Computed values

crystal & symmetry & method & mean atomic volume [Å^3/atom] & measured \\
\hline
rhombohedral At2 Ce2 Sn1 & R-3m & r²SCAN+rVV10 & 40.5 & - \\
BaLaNiSe3 & Cmcm & r²SCAN+rVV10 & 27.3 & - \\
tetragonal Mo4 Re1 V5 & P4/mmm & r²SCAN & 14.2 & - \\
cubic Ir1 Mg1 Nb1 Ni1 & F-43m & r²SCAN & 14.9 & - \\
monoclinic Na4 O8 Pt3 Rh1 & C2/m & r²SCAN & 12.1 & - \\
monoclinic Ba1 Cu3 Zn9 & C2/m & r²SCAN & 15.9 & - \\
monoclinic Br6 Ir1 Sb1 & C2 & r²SCAN+rVV10 & 30.2 & - \\
CuFeF6 & Fm-3m & r²SCAN+U & 13.6 & - \\
tetragonal Cu1 Pt4 & I4/m & r²SCAN & 14.6 & - \\
tetragonal Br4 Pa1 & I41/amd & r²SCAN+rVV10 & 31.2 & volume = 30.98 Å³/atom (diffraction) \\
Rh2AuSi4 & R-3m & r²SCAN & 15.7 & - \\
Re3As7 & Im-3m & r²SCAN & 17.0 & volume = 16.54 Å³/atom (diffraction) \\
tetragonal Ge4 Ni1 Rh3 Y2 & P-4m2 & r²SCAN & 17.2 & - \\
trigonal Cs3 F9 Pb2 Sr1 & P-3m1 & r²SCAN & 22.3 & - \\
orthorhombic F3 Rb2 & Cmc21 & r²SCAN & 19.9 & - \\
rhombohedral Pd4 W1 & R-3m & r²SCAN & 15.1 & - \\